First-principles data

With HISS, we obtain for ZrFeSi (#129) (remark: without LO-TO splitting) a maximum zone-center phonon frequency (no LO-TO splitting) of 429 cm^-1.

With DFT-PBEsol, we obtain for MoNi3 (Pmmn) (+0.8% biaxial strain in the (001) plane) an average volume per atom of 12 Å3/atom. Experimentally, unstrained MoNi3 (Pmmn) has a volume of 11.90 Å³/atom (diffraction).

Calculations on Cd$_{3}$AsCl$_{3}$ (#6) with DFT (r2SCAN) yield a heat of formation of -0.9 eV/atom.

Calculations on L21 ZrCo$_{2}$Al with OFR2 yield an average volume per atom of 14 Å3/atom.